At the DFT (LDA) level, the (100) surface of WTi5C6 (space group C2/m) (19.2 Å film) shows a DOS within ~0.2 eV of EF of 0.259 states/eV per atom.
At the PET-OMAD-S+D3(BJ) (machine-learned potential) level, Hf2ZrS6 (space group C2/m) shows a bulk elastic modulus of 50 GPa.
At the DFT (r2SCAN) level, a (010) slab of ZnSiPAs (space group Cc) (t_film = 11.6 Å) shows a conduction band minimum below the vacuum level of 4.59 eV.
At the DFT (r2SCAN) level, a Bi substitutional on In (BiIn) (site 3 of 3) in In3GaAl2As6 (space group P3m1) (1-in-9 replacement) (remark: doubtful) shows a cell spin magnetic moment of 0.108 μ_B and a maximum local spin moment of 0.012 μ_B.
At the DFT-PBE level, a (100) slab of La4N2S3 (space group Pnnm) (t_film = 6.8 Å) (remark: doubtful: the cells may differ in a second way, such as a distortion that only some of them made, so their differences needn't come from the stated change) shows a film thickness t from the outermost nuclear positions of 8.621 Å.
At the DFT (r2SCAN) level, a (001) slab of pyrite-type nickel diphosphide (t_film = 8.1 Å) shows a workfunction of 5.08 eV.
At the DFT-PBEsol level, an atomically thin sheet of GeCrTe3 shows a cell parameter a of 6.786 Å, a nearest-neighbor distance averaged over all atoms of 2.584 Å, a geometric thickness (center to center of the outermost atoms) of 3.402 Å and an average distance between Cr and its 6 nearest neighbours of 2.728 Å.
According to PBE+D3(BJ), a (11-20) slab of GaAlAsBi (space group R3m) (t_film = 6.5 Å) (remark: doubtful) has a DOS within ~0.2 eV of EF of 0.115 states/eV per atom.
At the rev-vdW-DF2 level, MgCuAs (space group P4/nmm) shows a theoretical Eg of 0.00 eV.
At the PBEsol+D3(BJ) level, a (11-20) slab of Ga3NAs2 (space group P3m1) (t_film = 3.7 Å) shows a conduction band minimum below the vacuum level of 3.47 eV.
At the DFT-PBE level, a (11-20) slab of TaPbSe2 (space group P-6m2) (t_film = 8.5 Å) (remark: doubtful) shows a DOS within ~0.2 eV of EF of 0.446 states/eV per atom.
At the DFT-PBEsol level, a (010) slab of AuCuSb (space group Pmm2) (t_film = 10.5 Å) shows a DOS within ~0.2 eV of EF of 0.379 states/eV per atom.
According to r²SCAN+SOC, SrAlGe (space group P-6m2) has a theoretical Eg of 0.00 eV. Measurements on it find a band gap of 0 eV (a metal, no gap).
According to DFT-PBEsol, SnSi5Ge6 (space group P3m1) has a cell parameter a of 3.963 Å and a lattice parameter c of 19.69 Å.
According to DFT-PBEsol, a (100) slab of KCo2SbAs (space group I4mm) (t_film = 3.8 Å) has a nearest-neighbor distance averaged over all atoms of 2.522 Å, a film thickness t from the outermost nuclear positions of 3.081 Å and a separation of the closest pair of atoms of 2.231 Å.
According to optB88-vdW, a (100) film of NaGa4 (about 8 Å thick, with Al for the outermost Ga) has a theoretical Eg of 0.00 eV.
At the PBE+D3(BJ) level, an atomically thin sheet of TiS2 (titanium(IV) sulfide) (space group P-3m1) (2L) shows a cleavage energy of 0.56 J/m^2.
According to DFT-PBEsol, a (11-20) slab of Li2TaSbO6 (space group R-3) (t_film = 7.8 Å) has a conduction band minimum below the vacuum level of 5.08 eV.
At the AM05 level, CuAg3Br4 (space group P-43m) shows a harmonic average of the effective mass of holes over crystal directions of 0.717 m_0, a polycrystalline shear modulus in the Voigt-Reuss-Hill approximation of 4.05 GPa, a Hill Young's modulus EH of 11.68 GPa, a highest phonon frequency at q = 0 for the cell used in the calculation of 153.3 1/cm, a mixing enthalpy with respect to F-43m AgBr and F-43m CuBr of 3.834 meV atom⁻¹ and a Hill-averaged Poisson ratio of 0.443.
According to PET-OMat-S (machine-learned potential), NdNi2Si2 (space group I4/mmm) has a cell volume per atom of 15.8 Å3/atom. Experiment gives NdNi2Si2 (I4/mmm) a volume of 15.47 Å³/atom (diffraction).
According to DFT-PBE, neutral O in an interstitial position (O_i) in In5Al2P7 (space group R3m) (supercell size: 42 atoms, reference: pure elements) (remark: doubtful: it includes the strain energy of another functional's geometry) has an energy of formation of -2.05 eV.
According to DFT-PBEsol, a (0001) slab of Mn3Ir (space group P6_3/mmc) (t_film = 4.0 Å) (remark: doubtful) has a specific surface energy of 2.94 J/m^2.
According to MACE-MPA-0 (machine-learned potential), BaCaTiNbO6 (space group Pmmm) has a highest phonon frequency at q = 0 for the cell used in the calculation of 616.8 1/cm.
At the DFT-PBE level, the neutral As vacancy (VAs) in GaAs (gallium(III) arsenide) (gallium-rich, 32 atoms/cell) (remark: doubtful) shows an energy of formation of 2.52 eV.
At the DFT-PBE level, the neutral N vacancy (VN) (next to 2 Ti and 4 Zr) in Zr3TiN2 (space group Amm2) (supercell of 24 atoms) shows a mean outward displacement of first-shell atoms from the defect site of 0.059 Å and a maximum displacement of a host atom from its unrelaxed position of 0.138 Å.
According to PBE+D3(BJ), a (111) slab of fluorite-type AuIn2 (t_film = 7.5 Å) has a workfunction of 3.94 eV.
According to DFT (r2SCAN), a (001) slab of Ag2In5 (space group C2/m) (t_film = 14.2 Å) (remark: doubtful: it includes the strain energy of another functional's geometry) has a specific surface energy of 0.42 J/m^2.
At the DFT-PBEsol level, a (001) slab of GeSiN2O (space group P2_1) (t_film = 4.8 Å) shows an ionization potential of 6.56 eV.
At the PET-OMat-S+D3(BJ) (machine-learned potential) level, PbZnTe2 (space group P6_3mc) shows a C44 of 5.57 GPa and a Hill-averaged Poisson ratio of 0.317.
At the DFT-PBEsol level, a (001)-oriented film of Fe (iron) (thickness t ≈ 8 Å) (remark: doubtful) shows a theoretical Eg of 0.00 eV.
At the PBEsol+U level, BaSrTi2O6 (BST50) (space group R3m) (remark: doubtful: this method may have relaxed the cell to another structure than the given one) shows a cell volume per atom of 12.4 Å3/atom.
According to DFT-PBEsol, a neutral Sn-on-Ge antisite (site 6 of 7) in SnGe7 (space group R3m) (32-atom cell, Sn-rich) has an energy of formation of 0.21 eV.